DFT results

Crystal & Symmetry & Case & Theory & Result & measured \\
\hline
orthorhombic mercuric oxide & - & - & r2SCAN meta-GGA & average volume per atom 16.7 A^3/atom & volume = 16.07 Å³/atom (diffraction) \\
Na3SCl & P63mc & - & r2SCAN+rVV10 & lowest zone-center optical phonon frequency 32 cm⁻¹; max. Gamma-point phonon frequency (incl. LO/TO splitting) 304 cm⁻¹; mean wavenumber of the polar vibrational modes 191 cm⁻¹ & - \\
berlinite (aluminum phosphate) & P3_121 & - & r2SCAN+rVV10 & enthalpy of formation -2.89 eV atom⁻¹ & formation enthalpy = -1734 kJ/mol (298.15 K, HF solution calorimetry of Juza et al.) \\
orthorhombic lithium manganese(III) oxide & - & - & r2SCAN+U & site magnetic moment (max.) 3.27 μB; magnetization 0.00 T; energy of the lowest non-ferromagnetic order relative to the ferromagnetic state -93 meV per magnetic atom & ordered moment = 3.69 μB (for Mn, 11 K, neutron powder diffraction) \\
As1 Na1 S4 Zr3 & P3m1 & - & r2SCAN+rVV10 & flat-surface solar absorptance 64 %; negative of the ratio of the real to the imaginary part of the permittivity at 633 nm 0.00; spectral reflectance at 633 nm 14 %; light transmittance τv of a layer of thickness 10 nm under daylight illumination 69 %; variation of reflectance R with polarisation at 633 nm 4 points; ratio of the two largest principal plasma energies (smaller/larger) 1 & - \\
1T-palladium diselenide & - & wavelength: 633, thickness: 10 & r2SCAN, from the optical spectrum & ħω_p (Drude) 5.19 eV & - \\
Br1 Cd2 Cl4 Li1 & R3m & - & HSE06+D3 & static dielectric constant 7.5 & - \\
Th2Be2AlSi & P-6m2 & - & r2SCAN meta-GGA & enthalpy of formation -0.45 eV atom⁻¹ & - \\